* MoRe3Se2Te6 (space group P3m1): LDA net magnetization 0.00 μB/atom
* Ba2Ni3S5 (space group Cmmm): r²SCAN net magnetization 0.31 μB/atom
* AuIrMnPt (space group Pmmm): AM05 net magnetization 0.00 μB/atom
* Co4HfRh (space group F-43m): LDA net magnetization 0.97 μB/atom
* CuNi2Ta (space group I-4m2), constrained to the ZrNi2Cu lattice: HSE12s net magnetization 0.19 μB/atom
* CsLiMnTe2 (space group I-4m2), biaxially strained by -0.8% in the (001) plane: PBEsol (remark: not the ground state) net magnetization 1.00 μB/atom
* F6GaInMn (space group P312), biaxially strained by -1.5% in the (0001) plane: PBEsol+U net magnetization 0.56 μB/atom
* VMn2Al (space group Fm-3m): AM05 (remark: doubtful) net magnetization 0.49 μB/atom; vs observed: saturation moment per atom = 0.485 μB (full Heusler, 5 K, magnetisation)
* Rh2SnV (space group I4/mmm): r2SCAN+SOC net magnetization 0.47 μB/atom
* CsRb2MnO4 (space group I-4): r²SCAN net magnetization 0.25 μB/atom
* Cs2PuCl6 (space group P-3m1), +2.4% biaxial strain in the (11-20) plane, other dimensions held: r²SCAN net magnetization 0.44 μB/atom
* MnIr2Ga (space group Fm-3m): PBEsol+SOC net magnetization 1.00 μB/atom
* Cs2F6KMo (space group Fm-3m): HSEsol net magnetization 0.30 μB/atom
* Rb2MnI4 (space group I4/mmm), -2.25% biaxial strain in the (001) plane: HSE06 net magnetization 0.00 μB/atom
* manganese aluminum (MnAl) (space group Pm-3m), biaxially strained by -1.6% in the (110) plane: optPBE-vdW net magnetization 0.92 μB/atom
* Ba2IrNiO6 (space group Fm-3m), +3% biaxial strain in the (001) plane, other dimensions held: LDA net magnetization 0.43 μB/atom
* AuNi2Pt3 (space group P4/mmm), P = 7.5 GPa: LDA net magnetization 0.20 μB/atom
* NbMoSe3Te (space group P3m1): r2SCAN+rVV10+SOC (remark: doubtful: a missing or small moment may come from starting with too little spin, or none) net magnetization 0.01 μB/atom
* Co2FePb (space group Fm-3m): PBEsol+SOC net magnetization 1.42 μB/atom
* AlNiP (space group P-6m2), on the lattice of MgNiP: LDA net magnetization 0.00 μB/atom
* ScSbNi2O6 (space group R3), -1.5% biaxial strain in the (11-20) plane, other dimensions held: vdW-DF2 (remark: not the ground state) net magnetization 0.40 μB/atom
* F6NO2Pt (space group Cmmm), P = 3 GPa: LDA net magnetization 0.09 μB/atom
* Al2NiS4 (space group C2/m): PBEsol+U+SOC net magnetization 0.00 μB/atom
* BaFeO3 (space group Pm-3m), biaxially strained by -1.5% in the (001) plane: LDA+U net magnetization 0.80 μB/atom; vs observed: unstrained BaFeO3 (cubic perovskite, Pm-3m): saturation moment per atom = 0.7 μB (powder, in a saturating field, magnetisation)